{"formula": "Ge₂SSe", "case": "neutral missing selenium atom in a sheet, supercell size: 32 atoms", "xc": "GGA-PBEsol", "remark": "doubtful", "conduction band minimum below the vacuum level [eV]": 3.73}
{"formula": "Sr₄SSe₃", "sg": "R-3m", "case": "(10-10) slab, t_film = 5.0 Å", "xc": "GGA-PBEsol", "⟨dNN⟩ [Å]": 2.895, "separation of the film's two opposite outermost atomic planes [Å]": 4.857, "shortest interatomic contact [Å]": 2.823}
{"formula": "Os2P2NCl", "sg": "Pc", "case": "(010) surface, 16.8 Å film", "xc": "GGA-PBE", "work function Φ [eV]": 5.18}
{"formula": "Ru₆MoW", "sg": "P-6m2", "xc": "SevenNet-l3i5 (machine-learned potential)", "Voigt–Reuss–Hill shear modulus [GPa]": 76.43, "Young's modulus (Voigt–Reuss–Hill average) [GPa]": 211.7, "C11 [GPa]": 402.7, "C12 [GPa]": 266.7, "C13 [GPa]": 229.4, "C33 [GPa]": 500.0}
{"formula": "LaY2LuO6", "sg": "Pm", "case": "Hf substituting for Y (7-fold site), 1 in 6", "xc": "GGA-PBE", "calculated maximum gap around the Fermi energy [eV]": 3.499, "calculated occupied-unoccupied gap [eV]": 0.000}
{"formula": "cubic vacancy-ordered double perovskite SnRb₂I₆", "xc": "GGA-PBEsol", "formation energy per atom [eV atom⁻¹]": -1.07}
{"formula": "C15 Bi₂K", "xc": "r²SCAN", "remark": "doubtful: the k-mesh, or the interpolation on it, may be too coarse", "unit cell dimension a [Å]": 9.493, "lab value": "a = 9.501 Å (C15)"}
{"formula": "CuPt-ordered AlInP₂", "sg": "R3m", "case": "(11-20) slab, t_film = 12.1 Å", "xc": "rVV10", "remark": "doubtful: it includes the strain energy of another functional's geometry", "surface formation energy [J/m2]": 0.85}
{"formula": "Cs2PdF6", "sg": "Fm-3m", "xc": "GGA-PBEsol", "volume per atom [Å^3/atom]": 20.0, "lab value": "volume = 20.25 Å³/atom (diffraction)"}
{"formula": "Sn₂GeSi₃N₈", "sg": "Pm", "xc": "MACE-MPA-0 (machine-learned potential)", "volume per atom [Å^3/atom]": 12.8}
{"formula": "zinc-blende BiGa", "case": "(110) slab, t_film = 17.9 Å", "xc": "PBE+D4", "remark": "doubtful: it includes the strain energy of another functional's geometry", "surface formation energy [J/m2]": 0.55}
{"formula": "Co₄Fe", "sg": "I4/mmm", "xc": "MACE-MPA-0 (machine-learned potential)", "Voigt–Reuss–Hill shear modulus [GPa]": 70.91, "Young's modulus (Voigt–Reuss–Hill average) [GPa]": 185.4, "C11 [GPa]": 263.0, "C12 [GPa]": 48.06, "C13 [GPa]": 158.2, "C33 [GPa]": 236.6}
{"formula": "Li5TaO5", "sg": "C2/m", "case": "F substituting for O (site 2 of 3), 20% F", "xc": "LDA", "remark": "doubtful: the moment doesn't fit the electron count, so bands are partly filled on this k-mesh", "calculated maximum gap around the Fermi energy [eV]": 3.845, "calculated occupied-unoccupied gap [eV]": 0.000}
{"formula": "ZrHfC₂", "sg": "R-3m", "xc": "GGA-PBE", "remark": "doubtful: it includes the strain energy of another functional's geometry", "formation energy per atom [eV atom⁻¹]": -1.00}
{"formula": "Ga₂La", "sg": "P6/mmm", "case": "(11-20) slab, t_film = 10.7 Å", "xc": "GGA-PBEsol", "surface formation energy [J/m2]": 1.36}
{"formula": "NaLi2H3", "sg": "P-3m1", "xc": "optB88-vdW", "calculated lowest direct band-gap energy E_dir [eV]": 4.146}